{"compound": "Nb7SeS2", "space_group": "C2/m", "method": "r2SCAN", "mean atomic volume [Å3/atom]": 18}
{"compound": "Ge6Si6PoS23", "space_group": "P1", "method": "r2SCANh", "mean atomic volume [Å3/atom]": 24}
{"compound": "Be4TeSe3", "space_group": "#156", "method": "r2SCAN+rVV10", "mean atomic volume [Å3/atom]": 18}
{"compound": "Cu3Pt2Li", "space_group": "#47", "method": "r2SCAN", "mean atomic volume [Å3/atom]": 13}
{"compound": "Al23LuB48", "space_group": "#189", "method": "r2SCAN", "mean atomic volume [Å3/atom]": 9}
{"compound": "rock-salt scandium monocarbide", "space_group": "#225", "method": "r2SCAN", "mean atomic volume [Å3/atom]": 13}
{"compound": "Mg21Sr5Ge15", "space_group": "#83", "method": "r2SCAN", "mean atomic volume [Å3/atom]": 23}
{"compound": "TiPr2N3", "space_group": "#15", "method": "r2SCAN", "mean atomic volume [Å3/atom]": 16}
{"compound": "YNaCs2Br6", "space_group": "#87", "method": "r2SCAN", "mean atomic volume [Å3/atom]": 36, "observed": "YNaCs2Br6 (Fm-3m): volume 36.12 Å³/atom (diffraction)"}
{"compound": "Ba6Ge3B4N4", "space_group": "#6", "method": "r2SCAN+rVV10", "mean atomic volume [Å3/atom]": 24}
{"compound": "ZnYCsTe3", "space_group": "#63", "method": "r2SCAN+rVV10", "mean atomic volume [Å3/atom]": 36, "observed": "volume 35.46 Å³/atom (153 K, diffraction)"}
{"compound": "Zr28CsSe30", "space_group": "#174", "method": "r2SCAN", "mean atomic volume [Å3/atom]": 21}
{"compound": "cobalt(III) oxide (Co2O3)", "space_group": "#8", "method": "r2SCAN+U+rVV10", "mean atomic volume [Å3/atom]": 10}
{"compound": "Al5Ru12Zr9Cs2Sb2", "space_group": "#156", "method": "r2SCAN", "mean atomic volume [Å3/atom]": 22}
{"compound": "NaF2", "space_group": "Pnnm", "method": "r2SCAN+rVV10", "mean atomic volume [Å3/atom]": 13}
{"compound": "La5Ge2Se2", "space_group": "#164", "method": "r2SCAN+D4", "mean atomic volume [Å3/atom]": 32}
{"compound": "ZnNa2GeTe4", "space_group": "#82", "method": "r2SCAN", "mean atomic volume [Å3/atom]": 34}
{"compound": "IrW", "space_group": "#10", "method": "r2SCAN", "mean atomic volume [Å3/atom]": 15, "observed": "IrW (Pmma): volume 14.78 Å³/atom (diffraction)"}
{"compound": "Sr3PbSe4", "space_group": "P4/nmm", "method": "r2SCAN+rVV10", "mean atomic volume [Å3/atom]": 30}
{"compound": "MoNb4O13", "space_group": "#6", "method": "r2SCAN", "mean atomic volume [Å3/atom]": 14}
{"compound": "Au17GaAl18S36", "space_group": "P-6m2", "method": "B3LYP", "mean atomic volume [Å3/atom]": 20}
{"compound": "Al2InN3", "space_group": "#186", "method": "r2SCAN+rVV10", "mean atomic volume [Å3/atom]": 12}
{"compound": "LaAg8Te6", "space_group": "R-3", "method": "r2SCAN+rVV10", "mean atomic volume [Å3/atom]": 26}
{"compound": "MgNiIr4Zn2", "space_group": "Pmn21", "method": "r2SCAN", "mean atomic volume [Å3/atom]": 14}
{"compound": "ZnBaSi", "space_group": "#129", "method": "r2SCAN", "mean atomic volume [Å3/atom]": 26, "observed": "ZnBaSi (P63/mmc): volume 26.90 Å³/atom (diffraction)"}
{"compound": "PdLi2H2", "space_group": "#139", "method": "r2SCAN", "mean atomic volume [Å3/atom]": 10}
{"compound": "Ag24TeS7Br8", "space_group": "#2", "system": "spin-restricted", "method": "r2SCANh", "mean atomic volume [Å3/atom]": 23}
{"compound": "Al4InN5", "space_group": "#82", "method": "r2SCANh", "mean atomic volume [Å3/atom]": 11}
{"compound": "AgInTe2", "space_group": "P-4m2", "method": "r2SCAN+rVV10", "mean atomic volume [Å3/atom]": 33, "observed": "AgInTe2 (I-42d): volume 33.02 Å³/atom (diffraction)"}
{"compound": "Al2Fe3Nb3", "space_group": "#166", "method": "r2SCAN", "mean atomic volume [Å3/atom]": 15}
{"compound": "InCu2S3", "space_group": "#9", "method": "r2SCAN", "mean atomic volume [Å3/atom]": 20}
{"compound": "SiC", "space_group": "Pbca", "method": "r2SCAN", "mean atomic volume [Å3/atom]": 11, "observed": "SiC (R3m): volume 10.33 Å³/atom (diffraction)"}